First-principles data

1. Tl2HgSnTe4 (I-42m): HSE06 hybrid DFT theoretical E_gap 0.46 eV
2. Li5Pt3B (P-62m, No. 189): r2SCAN meta-GGA theoretical E_gap 0.00 eV
3. YBr3 (P6_3/mmc, No. 194): HSE06 hybrid DFT theoretical E_gap 3.69 eV
4. WO3 (P6_3, No. 173): HSE06 hybrid DFT theoretical E_gap 3.64 eV; vs measured: WO3 (P21/c): band gap = 2.72 eV
5. KAuHg2H2 (Immm, No. 71): G0W0 with spin-orbit coupling theoretical E_gap 1.27 eV
6. ScTeI (P21/m): G0W0 with spin-orbit coupling theoretical E_gap 2.24 eV
7. Sr2HgAs2 (Pmmn, No. 59): r2SCAN+rVV10 theoretical E_gap 0.30 eV
8. HgHfF6 (R-3, No. 148): HSE06 hybrid DFT theoretical E_gap 5.65 eV
9. CsMoO3(IO3) (Pna21): an optimally tuned hybrid with spin-orbit coupling theoretical E_gap 4.65 eV; vs measured: band gap = 3.1 eV (approximate)
10. RbTlBi2S4 (R-3m, No. 166): G0W0 with spin-orbit coupling theoretical E_gap 1.04 eV
11. YMg2Tl (P4/mmm, No. 123): r2SCAN meta-GGA theoretical E_gap 0.00 eV
12. AgGaSiSe4 (I-4, No. 82): HSE06 hybrid DFT theoretical E_gap 2.60 eV; vs measured: AgGaSiSe4 (orthorhombic): band gap = 2.33 eV (300 K)
13. Ca2CdAs2 (Cmc2_1, No. 36): HSE06 hybrid DFT theoretical E_gap 1.58 eV; vs measured: band gap = 1.0 eV (UV/vis absorption)
14. KInS2 (R-3m, No. 166): HSE06+D3 theoretical E_gap 3.22 eV
15. brucite Mg(OH)2 (P-3m1, No. 164): HSE06+D3 theoretical E_gap 6.56 eV
16. Ti2O3(CNO)2 (Cm): r2SCAN+rVV10 theoretical E_gap 2.32 eV
17. CoO(OH) (R3m): r2SCAN+rVV10 theoretical E_gap 1.71 eV
18. LiMgPS4 (I-4): DFT (PBEsol) theoretical E_gap 2.57 eV
19. SnPO3F (P1, No. 1): DD-r2SCANH with spin-orbit coupling theoretical E_gap 6.59 eV
20. Ba4ZrO6 (R-3c, No. 167): HSE06 hybrid DFT theoretical E_gap 4.58 eV
21. Li3NbO4 (I-42m, No. 121): r2SCAN+rVV10 theoretical E_gap 5.82 eV
22. K2TiO2F2 (Fmm2): HSE06 hybrid DFT theoretical E_gap 3.66 eV
23. LiMnF4 (P2_1/c, No. 14): r2SCAN+U theoretical E_gap 1.97 eV
24. α-KTe: r2SCAN meta-GGA theoretical E_gap 0.56 eV
25. Na9Li16Lu6Ir5 (Pmm2, No. 25): r2SCAN meta-GGA theoretical E_gap 0.00 eV
26. Na3AuTe2 (Ibam, No. 72): DD-r2SCANH with spin-orbit coupling theoretical E_gap 3.43 eV
27. fcc Ge: r2SCAN meta-GGA theoretical E_gap 0.00 eV
28. RaSbO3 (Fm-3m, No. 225): r2SCAN+rVV10 theoretical E_gap 0.96 eV
29. RbLiTe (P6_3/mmc, No. 194): HSE06 hybrid DFT theoretical E_gap 2.88 eV
30. double perovskite Ba2LuSbO6: DD-RSH-CAM with spin-orbit coupling theoretical E_gap 6.92 eV
31. BeAl2SnAs4 (I-4): HSE06 hybrid DFT theoretical E_gap 1.56 eV
32. Pt2BiSb (P-6m2, No. 187): r2SCAN meta-GGA theoretical E_gap 0.00 eV